Al1 Ge1 Zr6 in P-6m2 by r2SCAN meta-GGA -> energy of formation -0.34 eV/atom
YCu3GaTc3O12 in R-3 by r2SCAN+U -> net moment 0.30 μB/atom
Al2 Mn6 Nb1 Ti3(0001) surface in P3m1 by r2SCAN meta-GGA -> surface energy 2.37 J/m2
B4 Mn1 Ta2 in Immm by r2SCAN with spin-orbit coupling in second variation -> orbital moment of the most magnetic atom in r2SCAN 0.067 μB
Ca1 Nd1 Ni6 in R3m by r2SCAN meta-GGA -> density 7.70 g/cm³, energy above competing phases 8 meV/atom, states at Fermi level 0.76 per eV per atom
Sc3InSe4 in P2/m by r2SCAN+rVV10 -> net moment 0.00 μB/atom
Sn2 Sr1(11-22) surface in P-3m1 by r2SCAN meta-GGA -> work function 3.39 eV
silver orthovanadate in R3m by r2SCAN meta-GGA -> density 6.14 g/cm³, energy above competing phases 29 meV/atom
S1 Sn1 Zn1 in P3 by r2SCAN+rVV10 -> density 4.93 g/cm³, energy above competing phases 83 meV/atom, cohesive energy 3.31 eV/atom, states at Fermi level 0.08 per eV per atom
Cd3Cr9TeS15 in P1, (1-10) surface by r2SCAN meta-GGA -> surface energy 0.68 J/m2
Cr1 Te4 V1 in Pmn2_1 by r2SCAN+rVV10 -> volume 25.6 Å³/atom
Th2Tc2Ga in Immm by r2SCAN meta-GGA -> density 10.99 g/cm³, energy above competing phases 91 meV/atom, cohesive energy 5.69 eV/atom, states at Fermi level 0.91 per eV per atom
K1 Na1 O6 Ru2 in P4/mmm by r2SCAN meta-GGA -> volume 11.4 Å³/atom
Hf3CdB4 in P-6m2 by r2SCAN meta-GGA -> shear strain at the peak stress 6 %, ideal shear strength of the (001) planes along a 3.8 GPa
Ca1 O7 V3 in Pnma by r2SCAN+U -> density 3.53 g/cm³, energy above competing phases 1 meV/atom
As14 I2 Mo1 O2 Rb10 S2 in P1 by DD-r2SCANH with spin-orbit coupling -> calculated band gap 1.74 eV
gallium selenide(010) surface in Iba2 by r2SCAN+rVV10 -> ionization energy 5.50 eV; vs experiment: GaSe (phase not stated): ionisation energy = 5.4 eV
ordered InAs0.8P0.2 in C2 by r2SCAN+rVV10 -> energy of formation -0.36 eV/atom
ScVTe2 in P-3m1 by r2SCAN+rVV10 -> gain of a spin spiral over the lowest collinear order 0.0 meV per magnetic atom, twist of the spin spiral 0 ° per nm, angle from collinear of the spiral's nearest spins that turn 0.00 °, share of a twist's cost that competing couplings take away 65 %
Os1 Sb1 Te1 in P2_1/c by an optimally tuned hybrid (PBE-based, with a spin-orbit correction) -> calculated excess of the least direct gap over the band gap, by the optimally tuned hybrid 0.31 eV
Cu2WO6 in P-1 by r2SCAN meta-GGA -> density 6.24 g/cm³, energy above competing phases 149 meV/atom, cohesive energy 4.87 eV/atom
Fe4 Mn1 N5 in I-4m2 by r2SCAN meta-GGA -> volume 10.9 Å³/atom
Cd4 Na5 O10 Re1 in C2/m by r2SCAN+rVV10 -> volume 12.3 Å³/atom
B2 O5 Si1 in R32 by HSE06 hybrid DFT -> calculated band gap 7.78 eV
CaAg2WS4 in Imma by r2SCAN meta-GGA -> net moment 0.00 μB/atom
Fe22 O40 Zn7 in Cm by r2SCAN+U -> shear modulus 72 GPa, Young's modulus 189 GPa
ZnSi2Bi2 in P21/c by r2SCAN+rVV10 -> density 7.03 g/cm³, energy above competing phases 86 meV/atom, cohesive energy 3.20 eV/atom, states at Fermi level 0.12 per eV per atom
BaCoZnAs2 in Imma, double counting: fixed, bands: r2scan, kelvin: 600 by r2SCAN+DMFT at 600 K with a fixed double counting, paramagnetic -> paramagnet's gap by DMFT 0.0 eV, paramagnet's largest lasting local moment along one axis by DMFT 1.04 μB, largest instantaneous local moment along one axis by DMFT 1.66 μB
silver selenite in P2_1/c, without spin polarization by r2SCAN+rVV10 -> volume 14.1 Å³/atom; vs experiment: Ag2SeO3 (P21/c): volume = 14.53 Å³/atom (diffraction)
ZnCO3·5H2O in P2_1/c by HSE06 hybrid DFT -> calculated band gap 6.31 eV
Nb1 Ni2 O6 Sc1 in Pc by r2SCAN+U -> density 5.58 g/cm³, energy above competing phases 82 meV/atom
O7 Ta2 V1 in P2_1/c by r2SCAN+U+rVV10 -> volume 12.9 Å³/atom